Crystal & Space group & System & Method & Remark & Result & measured \\
\hline
TiNb$_{2}$CN$_{2}$ & P$\bar{3}$m1 & neutral Ti monovacancy (VTi), 24-atom simulation cell & DFT-PBE & - & mean outward shift of the defect site's first shell of neighbours 0.085 Å; largest shift of a host atom 0.095 Å & - \\
digallium trisulfide(11$\bar{2}$0) surface & R$\bar{3}$ & film thickness 6.2 Å & r2SCAN+rVV10 & doubtful: the cells may differ in a second way, such as a distortion that only some of them made, so their differences needn't come from the stated change & surface energy 0.18 J/m² & - \\
half-Heusler LuNiSb(110) surface & F$\bar{4}$3m & film thickness 6.6 Å & DFT-HSE06 & doubtful: the step to a band edge, which was taken from another method's bands, may not hold here & theoretical band gap 0.00 eV & - \\
MgZn$_{2}$O$_{3}$ & Immm & neutral Mg-on-Zn antisite (MgZn), 30-atom simulation cell & HSE06@PBE & - & theoretical widest gap near the Fermi level 3.749 eV; theoretical gap between filled and empty levels 3.749 eV & MgZn2O3 (alloy, P63mc): band gap 3.99 eV (film, optical transmission) \\
YInGa$_{2}$Al$_{2}$N$_{6}$ & Cm & - & DFT-r2SCAN & doubtful: it includes the strain energy of another functional's geometry & energy of formation -0.90 eV per atom & - \\
beta-moly disilicide & P6$_{2}$22 & Bi substitutional on Si (BiSi), site fraction 1/18 & DFT-r2SCAN & - & lattice constant a 4.653 Å; lattice constant c 6.656 Å; mean distance from the doped site to its 10 nearest neighbours 2.766 Å; change in volume per atom 4.318 % & - \\
Nb & Im-3m & (110) surface, 4.7 Å film & DFT-PBE & - & mean distance to the nearest neighbour 2.687 Å; distance between the film's outermost nuclei 2.118 Å; shortest distance between two atoms 2.687 Å & - \\
Al$_{5}$GaN$_{6}$ & - & (10$\bar{1}$0) slab, ~9 Å thick ({11-20} of the parent hexagonal lattice), outermost Al replaced by B & optB88-vdW & - & electron affinity 3.15 eV & - \\
MnZn4Se5 & R3m & - & MACE-MPA-0 (machine-learned potential) & - & volume 24.2 Å³ per atom & - \\
niobia & Pbam & - & DFT-r2SCAN & - & lattice constant a 5.483 Å; lattice constant b 12.38 Å; lattice constant c 3.546 Å & - \\
WTeO$_{6}$ & R$\bar{3}$ & neutral W monovacancy (VW), biaxially strained by +1% in the (0001) plane (ordered-cell indices), supercell of 32 atoms & DFT-PBE & - & mean outward shift of the defect site's first shell of neighbours -0.092 Å; largest shift of a host atom 0.207 Å & - \\
MoSSe & P-6m2 & Sb substituting for Se, under +2% of biaxial strain in the (0001) plane, 1 in 8 & rev-vdW-DF2 & - & substitution energy 1.94 eV & - \\
body-centered cubic molybdenum(001) surface & - & film thickness 6.3 Å & DFT-PBE & - & density of states within about 0.2 eV of the Fermi level 1.290 states/eV per atom & - \\
hafnium titanate & I4$_{1}$/a & - & PBE+U & doubtful: it includes the strain energy of another functional's geometry & energy of mixing from HfO2 and TiO2 in the P42/nmc structure -62.46 meV/atom & - \\
CuAlTe2 & I-42d & (110) surface, 6.4 Å film & WC & doubtful: the gap is so narrow that the bands may be crossed or inverted & theoretical smallest direct gap 0.226 eV & bulk CuAlTe2 (I-42d): band gap 2.06 eV \\
chalcopyrite AISe & - & Cd substitutional on In (CdIn), site fraction 1/8 & DFT (LDA) & - & theoretical gap between filled and empty levels 0.000 eV & - \\
wurtzite CuCl & P63mc & - & MACE-MPA-0 (machine-learned potential) & - & energy of formation -0.48 eV per atom & CuCl (cubic, F-43m): formation enthalpy -136 kJ/mol \\
Mg3Cu2Ag3 & C222 & - & DFT-PBEsol & - & density 6.838 g/cm³; mean distance to the nearest neighbour 2.727 Å; lattice constant a 5.433 Å; lattice constant b 8.490 Å; lattice constant c 5.514 Å; mean distance from Cu to its 12 nearest neighbours 2.832 Å & - \\
MnBi$_{2}$Te$_{4}$ & R$\bar{3}$m & two-dimensional crystal, 1 layer thick & TPSS & - & largest spin moment on one atom 4.188 μB & - \\
eta-AuSn4 & Ccce & (001) surface, 6.5 Å film & SevenNet-0 (machine-learned potential) & - & surface energy 0.22 J/m² & - \\
Cr2BrCl5 & - & sheet & DFT-PBEsol & doubtful: the cell and its end members may not have kept one structure & energy of mixing from CrBr3 and CrCl3 as such sheets 1.792 meV/atom & - \\
TaNb$_{3}$P$_{3}$N & Pm & - & DFT-r2SCAN & - & mean distance from N to its 6 nearest neighbours 2.372 Å; mean distance from P to its 6 nearest neighbours 2.507 Å & - \\
VFe2Sn & Fm-3m & neutral Sn-on-Fe antisite, 32-atom cell, from the pure elements & DFT-r2SCAN & not the ground state; doubtful: it includes the strain energy of another functional's geometry & defect formation energy 3.42 eV & - \\
HfSnO$_{4}$(100) surface & Cmmm & film thickness 13.5 Å & DFT-r2SCAN & - & surface energy 1.18 J/m² & - \\
Hf$_{3}$ZrSe$_{6}$S$_{2}$ & - & two-dimensional crystal & rev-vdW-DF2 & - & mean electron mass 0.32 electron masses & - \\
SnSi$_{2}$ & Cm & - & DFT-PBEsol & - & shear modulus (Hill average) 43.18 GPa; Young's modulus (Hill average) 107.4 GPa; Poisson's ratio (Hill average) 0.244; Vickers hardness (empirical estimate) 6.521 GPa; longitudinal speed of sound in a polycrystal 5.668 km/s; transverse speed of sound in a polycrystal 3.299 km/s & - \\
Ta$_{2}$NbCN$_{2}$(010) surface & Amm2 & film thickness 18.5 Å & DFT (LDA) & - & work function 4.48 eV & - \\
HgZnSe$_{2}$(11$\bar{2}$0) surface & P3m1 & film thickness 6.2 Å & DFT-PBEsol & - & ionization potential 5.72 eV & - \\
monoclinic wolframite scandium orthoniobate & - & - & DFT-PBE & - & highest zone-centre vibration of the computed cell 789.0 cm⁻¹ & - \\
aluminium bromide & C2/m & two-dimensional crystal, 3-layer stack & PBE+D3(BJ) & - & mean distance to the nearest neighbour 2.509 Å; height between the outermost atoms 15.38 Å; mean spacing of the layers 6.245 Å & - \\
BiS2 & C2/m & (001) surface, 22.0 Å film & DFT-PBEsol & - & theoretical band gap 0.99 eV & bulk BiS2 (C2/m): optical gap 1.1 eV (at an unstated temperature, by UV-Vis-NIR spectroscopy) \\
NbTe4 & P4/mcc & - & DFT-PBE & - & energy of formation -0.31 eV per atom & - \\